Calculated properties

CoNi4Pt (Cmmm) by r2SCAN meta-GGA => average volume per atom 11.5 Å^3/atom
BiRhO$_{3}$ (#227) by r2SCAN meta-GGA => average volume per atom 13.1 Å^3/atom
SrMn$_{3}$HfN$_{5}$ (#36) by r2SCAN meta-GGA => average volume per atom 12.5 Å^3/atom
Lu$_{2}$MoO$_{5}$ (#12) by r2SCAN meta-GGA => average volume per atom 12.7 Å^3/atom
SnSi$_{6}$ (#11) by r2SCAN meta-GGA => average volume per atom 21.8 Å^3/atom
Hg7BeSe8 (F-43m) by r²SCAN+rVV10 => average volume per atom 27.2 Å^3/atom
CuNiCoFeO$_{4}$ (#6) by r²SCAN+U => average volume per atom 11.0 Å^3/atom
Ti$_{5}$FeSb$_{6}$ (#164) by r2SCAN meta-GGA => average volume per atom 21.5 Å^3/atom
Ba$_{3}$Sn$_{3}$N$_{4}$ (#14) by r2SCAN meta-GGA => average volume per atom 25.7 Å^3/atom
CoGe7 (Pmn21) by r2SCAN meta-GGA => average volume per atom 20.8 Å^3/atom
YPdRuO$_{5}$ (#11) by r2SCAN meta-GGA => average volume per atom 12.8 Å^3/atom
Ni$_{4}$PdPt (#38) by r2SCAN meta-GGA => average volume per atom 12.2 Å^3/atom
Mn$_{3}$FeGe$_{3}$ (#188) by r2SCAN meta-GGA => average volume per atom 14.8 Å^3/atom
KMnO4 (Pnna, orthorhombic) by r2SCAN meta-GGA => average volume per atom 16.8 Å^3/atom [experiment: KMnO4 (Pnma): volume 16.20 Å³/atom (diffraction)]
YTh$_{4}$CdAs$_{4}$ (#87) by r2SCAN meta-GGA => average volume per atom 27.5 Å^3/atom
Mn$_{3}$FeNi$_{4}$ (#139) by r2SCAN meta-GGA => average volume per atom 12.2 Å^3/atom
ZrB$_{4}$ (#127) by r2SCAN meta-GGA => average volume per atom 9.4 Å^3/atom
Ge2S4F (C2) by r²SCAN+rVV10 => average volume per atom 22.2 Å^3/atom
Pt$_{2}$In$_{2}$Te$_{5}$ (#10) by r²SCAN+rVV10 => average volume per atom 32.3 Å^3/atom
CoRhS$_{3}$ (#148) by r2SCAN meta-GGA => average volume per atom 15.2 Å^3/atom
Cs$_{5}$AuSn$_{4}$ (#82) by r2SCAN meta-GGA => average volume per atom 49.4 Å^3/atom
MgRu$_{2}$O$_{6}$ (#60) by r²SCAN+rVV10 => average volume per atom 10.6 Å^3/atom
Cu$_{3}$MoO$_{3}$ (#2) by r2SCAN meta-GGA => average volume per atom 12.7 Å^3/atom
Cu$_{3}$FeRh$_{4}$O$_{9}$ (#187) by r²SCAN+U => average volume per atom 11.6 Å^3/atom
Y$_{2}$RuO$_{6}$ (#61) by r2SCAN meta-GGA => average volume per atom 12.8 Å^3/atom
IrP$_{2}$O$_{5}$ (#1) by r²SCAN+rVV10 => average volume per atom 12.2 Å^3/atom
GaTi$_{3}$O$_{6}$ (#122) by r²SCAN+U => average volume per atom 11.6 Å^3/atom
CsK$_{2}$LiGe$_{2}$Si$_{2}$ (#62) by r2SCAN meta-GGA => average volume per atom 31.2 Å^3/atom
BaZrSe$_{3}$ (#62) by r²SCAN+rVV10 => average volume per atom 27.3 Å^3/atom
Sn$_{2}$GeSi (#11) by r2SCAN meta-GGA => average volume per atom 28.6 Å^3/atom
KVH$_{3}$ (#221) by r²SCAN+rVV10 => average volume per atom 11.7 Å^3/atom
Hf$_{2}$PNS (#11) by r²SCAN+rVV10 => average volume per atom 17.4 Å^3/atom